Task: estimate the PET-OMat-S (machine-learned potential) result for NdPt2Zn3 in P6/mmm.
Answer: C44 39.77 GPa, VRH Poisson's ratio 0.320, polycrystalline P-wave velocity 3.898 km s⁻¹, transverse sound velocity v_t of the polycrystalline aggregate 2.004 km s⁻¹ and Debye temperature derived from elastic moduli 254.2 K

Q: What does optPBE-vdW give for Ru2NiAl in Fm-3m?
A: The C44 is 158.0 GPa, the VRH Poisson's ratio is 0.312, the polycrystalline P-wave velocity is 6.125 km s⁻¹, the transverse sound velocity v_t of the polycrystalline aggregate is 3.199 km s⁻¹ and the Debye temperature derived from elastic moduli is 451.7 K.

Q: What does PET-OMat-S (machine-learned potential) give for Fe3Ir4Si in I4/mmm (remark: not the ground state)?
A: The C44 is 103.7 GPa, the VRH Poisson's ratio is 0.333, the polycrystalline P-wave velocity is 3.937 km s⁻¹, the transverse sound velocity v_t of the polycrystalline aggregate is 1.970 km s⁻¹ and the Debye temperature derived from elastic moduli is 278.0 K.

Task: estimate the PET-OMAD-S (machine-learned potential) result for HgBe4S2Te3 in R3m.
Answer: C44 26.89 GPa, VRH Poisson's ratio 0.298, polycrystalline P-wave velocity 4.278 km s⁻¹, transverse sound velocity v_t of the polycrystalline aggregate 2.296 km s⁻¹ and Debye temperature derived from elastic moduli 278.3 K

Q: What does SevenNet-l3i5 (machine-learned potential) give for H4Pb2CuO4Br2 in P4mm?
A: The C44 is 5.87 GPa, the VRH Poisson's ratio is 0.323, the polycrystalline P-wave velocity is 2.776 km s⁻¹, the transverse sound velocity v_t of the polycrystalline aggregate is 1.419 km s⁻¹ and the Debye temperature derived from elastic moduli is 185.6 K.

Q: What does PET-OMAD-S (machine-learned potential) give for MgCuSn2Sb4 in I-4?
A: The C44 is 13.17 GPa, the VRH Poisson's ratio is 0.389, the polycrystalline P-wave velocity is 3.281 km s⁻¹, the transverse sound velocity v_t of the polycrystalline aggregate is 1.401 km s⁻¹ and the Debye temperature derived from elastic moduli is 149.3 K.

Task: estimate the DFT (PBEsol) result for Ru2BiO6 in P-31m.
Answer: C44 73.81 GPa, VRH Poisson's ratio 0.325, polycrystalline P-wave velocity 5.330 km s⁻¹, transverse sound velocity v_t of the polycrystalline aggregate 2.715 km s⁻¹ and Debye temperature derived from elastic moduli 390.6 K

Q: What does HSE06 hybrid DFT give for IrRh6In in P4/mmm?
A: The C44 is 157.9 GPa, the VRH Poisson's ratio is 0.272, the polycrystalline P-wave velocity is 5.769 km s⁻¹, the transverse sound velocity v_t of the polycrystalline aggregate is 3.228 km s⁻¹ and the Debye temperature derived from elastic moduli is 441.4 K.

Task: estimate the PET-OMat-S (machine-learned potential) result for MnPt3Ni12 in P4/mmm.
Answer: C44 117.5 GPa, VRH Poisson's ratio 0.305, polycrystalline P-wave velocity 5.146 km s⁻¹, transverse sound velocity v_t of the polycrystalline aggregate 2.725 km s⁻¹ and Debye temperature derived from elastic moduli 397.0 K

Task: estimate the SevenNet-l3i5 (machine-learned potential) result for MgSc2Sn2 in P4/mbm.
Answer: C44 33.71 GPa, VRH Poisson's ratio 0.300, polycrystalline P-wave velocity 4.399 km s⁻¹, transverse sound velocity v_t of the polycrystalline aggregate 2.351 km s⁻¹ and Debye temperature derived from elastic moduli 272.6 K

Task: estimate the DFT (PBEsol) result for β-brass (CuZn) in Pm-3m.
Answer: C44 97.71 GPa and VRH Poisson's ratio 0.371
When CuZn (Pm-3m) is measured, the C44 is 82.3 GPa (0 K, ultrasonic pulse-echo down to 4.2 K) and the Poisson's ratio is 0.356 (298 K, adiabatic, Hill average of single-crystal elastic constants, ultrasonic).

Q: What does MACE-MPA-0 (machine-learned potential) give for ScCo5 in P6/mmm?
A: The C44 is 60.89 GPa, the VRH Poisson's ratio is 0.323, the polycrystalline P-wave velocity is 5.988 km s⁻¹, the transverse sound velocity v_t of the polycrystalline aggregate is 3.060 km s⁻¹ and the Debye temperature derived from elastic moduli is 433.7 K.

Q: What does MACE-MPA-0 (machine-learned potential) give for LaPtPdIn in P63mc?
A: The C44 is 29.86 GPa, the VRH Poisson's ratio is 0.309, the polycrystalline P-wave velocity is 3.377 km s⁻¹, the transverse sound velocity v_t of the polycrystalline aggregate is 1.775 km s⁻¹ and the Debye temperature derived from elastic moduli is 208.5 K.

Q: What does PET-MAD-S 1.6+D3(BJ) (machine-learned potential) give for Na2PdBr6 in R-3?
A: The C44 is 10.73 GPa and the VRH Poisson's ratio is 0.300.

Q: What does DFT (PBEsol) give for AgNi2IO6 in R3 (remark: not the ground state; doubtful: the run may have ended in a false, metastable or unconverged electronic or spin state)?
A: The C44 is 20.47 GPa and the largest single-site spin moment (m_max) is 1.536 μB.

Q: What does SevenNet-0 (machine-learned potential) give for Nb4FeIr3 in I4/mmm?
A: The C44 is 52.16 GPa, the VRH Poisson's ratio is 0.442, the polycrystalline P-wave velocity is 4.306 km s⁻¹, the transverse sound velocity v_t of the polycrystalline aggregate is 1.392 km s⁻¹ and the Debye temperature derived from elastic moduli is 187.3 K.

Q: What does PET-OMAD-S (machine-learned potential) give for Sc4RhAg3 in P4/mmm?
A: The C44 is 51.30 GPa, the VRH Poisson's ratio is 0.345, the polycrystalline P-wave velocity is 4.525 km s⁻¹, the transverse sound velocity v_t of the polycrystalline aggregate is 2.200 km s⁻¹ and the Debye temperature derived from elastic moduli is 278.5 K.

Q: What does MACE-MPA-0 (machine-learned potential) give for Zr4Si2CN in P-3m1 (lattice fixed to that of Ti4Si2CN)?
A: The C44 is 209.3 GPa, the VRH Poisson's ratio is 0.380, the polycrystalline P-wave velocity is 8.637 km s⁻¹, the transverse sound velocity v_t of the polycrystalline aggregate is 3.804 km s⁻¹ and the Debye temperature derived from elastic moduli is 548.5 K.

Task: estimate the DFT (PBEsol) result for MgInSnP in P4mm.
Answer: C44 -11.28 GPa

Task: estimate the PET-OMat-S (machine-learned potential) result for Cr2Ti3Hf2N7 in R3m.
Answer: C44 163.2 GPa, VRH Poisson's ratio 0.246, polycrystalline P-wave velocity 7.272 km s⁻¹, transverse sound velocity v_t of the polycrystalline aggregate 4.221 km s⁻¹ and Debye temperature derived from elastic moduli 648.4 K

Task: estimate the SevenNet-0 (machine-learned potential) result for SmMn2Sn2 in I4/mmm (remark: not the ground state).
Answer: C44 15.41 GPa, VRH Poisson's ratio 0.389, polycrystalline P-wave velocity 3.289 km s⁻¹, transverse sound velocity v_t of the polycrystalline aggregate 1.404 km s⁻¹ and Debye temperature derived from elastic moduli 168.6 K

Q: What does DFT (PBEsol) give for CaPbY4O8 in F-43m?
A: The C44 is 44.40 GPa, the VRH Poisson's ratio is 0.351, the polycrystalline P-wave velocity is 5.615 km s⁻¹, the transverse sound velocity v_t of the polycrystalline aggregate is 2.687 km s⁻¹ and the Debye temperature derived from elastic moduli is 357.2 K.

Q: What does SevenNet-l3i5 (machine-learned potential) give for CeCoNiP2 in P4/nmm?
A: The C44 is 62.21 GPa, the VRH Poisson's ratio is 0.351, the polycrystalline P-wave velocity is 5.707 km s⁻¹, the transverse sound velocity v_t of the polycrystalline aggregate is 2.733 km s⁻¹ and the Debye temperature derived from elastic moduli is 374.5 K.

Q: What does PET-OMat-S (machine-learned potential) give for Sc4Ag2InAl in R-3m?
A: The C44 is 27.52 GPa, the VRH Poisson's ratio is 0.314, the polycrystalline P-wave velocity is 4.685 km s⁻¹, the transverse sound velocity v_t of the polycrystalline aggregate is 2.438 km s⁻¹ and the Debye temperature derived from elastic moduli is 294.6 K.

Task: estimate the SevenNet-l3i5 (machine-learned potential) result for ZrNbO4 in R-3m.
Answer: C44 104.6 GPa, VRH Poisson's ratio 0.373, polycrystalline P-wave velocity 7.381 km s⁻¹, transverse sound velocity v_t of the polycrystalline aggregate 3.325 km s⁻¹ and Debye temperature derived from elastic moduli 501.0 K

Q: What does HSE06 hybrid DFT give for K2Au in P6/mmm (lattice fixed to that of K2Cu)?
A: The C44 is -0.20 GPa.

Q: What does MACE-MPA-0 (machine-learned potential) give for Ta5VPt2 in P-4m2?
A: The C44 is 94.79 GPa, the VRH Poisson's ratio is 0.330, the polycrystalline P-wave velocity is 5.039 km s⁻¹, the transverse sound velocity v_t of the polycrystalline aggregate is 2.539 km s⁻¹ and the Debye temperature derived from elastic moduli is 331.3 K.

Q: What does MACE-MPA-0 (machine-learned potential) give for MgMn2SnO6 in R3?
A: The C44 is 52.97 GPa, the VRH Poisson's ratio is 0.327, the polycrystalline P-wave velocity is 6.696 km s⁻¹, the transverse sound velocity v_t of the polycrystalline aggregate is 3.396 km s⁻¹ and the Debye temperature derived from elastic moduli is 505.9 K.

Task: estimate the HSE06 hybrid DFT result for CrIn in P4/nmm (remark: not the ground state; doubtful).
Answer: C44 -543.4 GPa

Task: estimate the EAM (force field) result for CoPtNi2Ag4 in I4mm.
Answer: C44 71.91 GPa, VRH Poisson's ratio 0.351, polycrystalline P-wave velocity 4.359 km s⁻¹, transverse sound velocity v_t of the polycrystalline aggregate 2.088 km s⁻¹ and Debye temperature derived from elastic moduli 286.2 K

Q: What does MACE-MPA-0 (machine-learned potential) give for ScPt5P in P4/mmm?
A: The C44 is 59.18 GPa, the VRH Poisson's ratio is 0.353, the polycrystalline P-wave velocity is 4.380 km s⁻¹, the transverse sound velocity v_t of the polycrystalline aggregate is 2.086 km s⁻¹ and the Debye temperature derived from elastic moduli is 278.5 K.

Task: estimate the rVV10 result for VPtSSe3 in P3m1 (remark: doubtful: the cell is unstable against strain in DFT).
Answer: C44 17.80 GPa and VRH Poisson's ratio 0.332